First-principles data

Calculations on a neutral Re vacancy in ReNCl4 (I4) (24-atom cell) with HSE06 (remark: doubtful) yield a calculated largest eigenvalue gap in the neighborhood of the Fermi level of 0.956 eV.

Calculations on YScInN3 (Cm) with GGA-PBEsol yield a calculated largest eigenvalue gap in the neighborhood of the Fermi level of 0.969 eV and a calculated highest occupied to lowest unoccupied eigenvalue gap of 0.969 eV.

Calculations on Ge3N4 (I-43d) with HSE06 yield a calculated largest eigenvalue gap in the neighborhood of the Fermi level of 3.273 eV and a calculated highest occupied to lowest unoccupied eigenvalue gap of 3.273 eV.

Calculations on a S_Se^0 center in ordered GeS0.5Se0.5 (Pmn21, orthorhombic) (32-atom cell) with GGA-PBE yield a calculated largest eigenvalue gap in the neighborhood of the Fermi level of 0.945 eV and a calculated highest occupied to lowest unoccupied eigenvalue gap of 0.945 eV. When undoped GeS0.5Se0.5 (alloy, Pnma) is measured, the band gap is 1.28 eV (optical absorption).

Calculations on a Cs_I^0 center in B1 CsI (32-atom cell) with GGA-PBEsol yield a calculated largest eigenvalue gap in the neighborhood of the Fermi level of 3.347 eV and a calculated highest occupied to lowest unoccupied eigenvalue gap of 0.359 eV. Experiment gives undoped CsI (Pm-3m) a band gap of 6.2 eV.

Calculations on a Sr_Sc center in GaIn2ScO6 (R3, rhombohedral) (1 in 4) with LDA yield a calculated largest eigenvalue gap in the neighborhood of the Fermi level of 1.842 eV and a calculated highest occupied to lowest unoccupied eigenvalue gap of 0.000 eV.

With HSE06@PBE, we obtain for a V_Pt^0 center in PtCs2Cl6 (Fm-3m, cubic) (36-atom cell) (remark: doubtful) a calculated largest eigenvalue gap in the neighborhood of the Fermi level of 1.888 eV. Experiment gives undoped PtCs2Cl6 (Fm-3m) an optical gap of 2.16 eV (powder).

With PBE0, we obtain for a V_O^0 center in TiSiO4 (F-43m, cubic) (24-atom cell) a calculated largest eigenvalue gap in the neighborhood of the Fermi level of 4.670 eV and a calculated highest occupied to lowest unoccupied eigenvalue gap of 4.670 eV.

With PBE0, we obtain for a Ti_Al center in AlScMgO4 (R3m, rhombohedral) (under +0.5% of biaxial strain in the (0001) plane (on the ordered crystal's own axes), 1 in 4) a calculated largest eigenvalue gap in the neighborhood of the Fermi level of 4.333 eV, a calculated highest occupied to lowest unoccupied eigenvalue gap of 0.000 eV and a highest spin moment of any atom of 0.866 μ_B.

With PBE0, we obtain for a neutral O vacancy (next to 2 Hf and 1 Ti) in HfTiO4 (P21212) (24-atom cell) a calculated largest eigenvalue gap in the neighborhood of the Fermi level of 3.100 eV and a calculated highest occupied to lowest unoccupied eigenvalue gap of 1.710 eV. Measurements on HfTiO4 (orthorhombic, Pbcn) find an optical gap of 3.42 eV (film, annealed, indirect allowed transition, XPS Hf:Ti 0.38:0.62, optical absorption).

Calculations on an O_i^0 center in SnSb2Te4 (R-3m, rhombohedral) (28-atom cell) with HSE06 yield a calculated largest eigenvalue gap in the neighborhood of the Fermi level of 0.526 eV and a calculated highest occupied to lowest unoccupied eigenvalue gap of 0.526 eV.

With PBE0, we obtain for NbTaO5 (Pm, monoclinic) (under +2.4% of biaxial strain in the (001) plane (on the ordered crystal's own axes)) a calculated largest eigenvalue gap in the neighborhood of the Fermi level of 3.537 eV and a calculated highest occupied to lowest unoccupied eigenvalue gap of 3.537 eV.